crystal; symmetry; theory; average volume per atom [Å^3/atom]; measured
Ba2V4Te3O18; No. 15; DFT (r2SCAN); 15; volume = 15.09 Å³/atom (293 K, diffraction)